FeCo3 [Pmm2], -3% equibiaxial strain in (010), other strain components zero by DFT-PBE → net moment 1.80 μB/atom
B1-molybdenum mononitride by DFT-r2SCAN → density of states within about 0.2 eV of the Fermi level 0.832 states/eV per atom
Ga3AsSb2 [Imm2] by PET-OMAD-S (machine-learned potential) → volume 26.5 Å³/atom
NaZn2 [P6/mmm], at 8 gigapascals by PW91 → density of states within about 0.2 eV of the Fermi level 0.271 states/eV per atom
TaVO4 [Cmmm], on the lattice of TaNbO4 by r2SCAN+rVV10 → net moment 0.33 μB/atom
PdNi2Sn [Fm-3m] by DFT-PBEsol → calculated band gap 0.00 eV
ordered Ge0.25Si0.75O2 [C2/m], +2.25% equibiaxial strain in (010), other strain components zero by DFT-PBE → mean distance to the nearest neighbour 1.792 Å, shortest distance from Ge to its first shell of neighbours 1.879 Å, longest distance from Ge to its first shell of neighbours 1.984 Å
PtNi3Ge4 [Pm], +1% equibiaxial strain in (100), other strain components zero by DFT-PBEsol → density of states within about 0.2 eV of the Fermi level 0.374 states/eV per atom
Ta3Ti2C5 [C2/m], +1.5% uniaxial deformation along [010], cell otherwise fixed by DFT-r2SCAN → density of states within about 0.2 eV of the Fermi level 0.288 states/eV per atom, energy relative to the unstrained cell 4.755 meV/atom, uniaxial stress, positive in tension 9.480 GPa
ordered Al0.25Ga0.75Sb [P3m1], at 4 gigapascals by r2SCAN0 → calculated smallest direct gap 1.823 eV
BeSeO4 (beryllium selenate) [I-4] by DFT-r2SCAN → bulk modulus 34 GPa
ordered Ga1.5Al0.5O3 [Cm], under uniaxial strain of +2% in the [010] direction by DFT (LDA) → calculated smallest direct gap 2.634 eV; vs experiment: Ga1.5Al0.5O3 (alloy, monoclinic beta, C2/m): band gap 5.15 eV (film, XPS energy loss onset)
BiNbC2 [P63mc], at 1 gigapascals by DFT (LDA) → volume 17.8 Å³/atom
MgLiSn [F-43m] by DFT-PBEsol → density of states within about 0.2 eV of the Fermi level 0.428 states/eV per atom, mean Fermi velocity 8.366 10⁵ m/s, shear modulus (Hill average) 14.09 GPa, Young's modulus (Hill average) 37.48 GPa, elastic constant C11 53.17 GPa, elastic constant C12 28.62 GPa
ordered Ge0.2Si0.8C [P3m1], -0.5% isotropic strain within the (0001) plane by DFT-PBEsol → volume 10.6 Å³/atom
PdNi2 [I4/mmm], spin polarisation off by DFT-PBE → volume 12.4 Å³/atom
Zn2Ge2AsP3 [C2], at 3 GPa by PBE+D3 (remark: doubtful) → mean electron mass 0.37 m_e
Si4GeCSn2 [Cm], +1.5% isotropic strain within the (001) plane by DFT (LDA) → calculated band gap 0.00 eV
ZrMoC2 [R-3m] by DFT-r2SCAN → density of states within about 0.2 eV of the Fermi level 0.306 states/eV per atom, mean Fermi velocity 5.167 10⁵ m/s
Ga2Al2P3As [Amm2], -2.4% uniaxial strain along [010] by DFT-PBE (remark: doubtful) → mean electronic relative permittivity 9.818, long-wavelength refractive index (mean over directions) 3.133
B1 zirconium mononitride, at 10 gigapascals by DFT-PBE → volume 11.6 Å³/atom; vs experiment: ZrN (Fm-3m) at ambient pressure: volume 11.99 Å³/atom (diffraction)
LiAgH3 [R3c] by PET-MAD-S 1.6 (machine-learned potential) → bulk modulus 48 GPa
delafossite PtCoO2 by vdW-DF → volume 11.0 Å³/atom
BaS (barium sulphide) [P63/mmc], under uniaxial strain of +0.8% in the [1-100] direction by PBE+D3 → lowest optical phonon at the zone centre (negative if imaginary) 48.89 cm⁻¹